First-principles data

1. PtAgCuAl (Pmmm), -0.5% uniaxial strain along [010]: PBEsol calculated electronic band gap 0.00 eV
2. ordered Sc0.6In0.4N (R-3m), (0001) plane strained biaxially by -0.75%: HSE06 calculated electronic band gap 2.28 eV
3. BaSrOTe (P4/mmm): GW (G0W0 from PBE) calculated electronic band gap 2.05 eV
4. BaSrZr2O6 (Fm-3m), in the unit cell of BaSrTi2O6: PBEsol calculated electronic band gap 3.39 eV
5. ordered InSe0.5S0.5 (P-6m2): HSE06@PBE calculated electronic band gap 1.16 eV
6. AlN: PBE+D3(BJ) calculated electronic band gap 4.17 eV [expt.: band gap = 6.2 eV (2H, direct)]
7. CdP4 (P21/c): HSEsol calculated electronic band gap 0.82 eV [expt.: band gap = 1.0 eV (monoclinic)]
8. Ca2MgH4Sb2O10 (P-1): PBEsol calculated electronic band gap 2.70 eV
9. TiVSi4 (F222), at a pressure of 3 GPa: PBEsol calculated electronic band gap 0.00 eV
10. LiMnO2 (P-1): r2SCAN calculated electronic band gap 1.93 eV
11. SrAl2ZrO6 (I-42m): LDA calculated electronic band gap 2.84 eV
12. AgInTe2 (I-42d): PBE+D3 (remark: doubtful: the gap is so narrow that the bands may be crossed or inverted) calculated electronic band gap 0.10 eV [expt.: band gap = 0.96 eV]
13. CoNiGeSi (P21), under biaxial strain of -1.5% in the (010) plane, other dimensions fixed: r²SCAN+rVV10 calculated electronic band gap 0.00 eV
14. TaVO5 (I4mm): LDA+U calculated electronic band gap 0.19 eV
15. ZrPtS4 (P2/m), (100) plane strained biaxially by +1.5%: HSE06@PBE calculated electronic band gap 1.31 eV
16. W2MoO9 (P4/mmm): rSCAN calculated electronic band gap 0.15 eV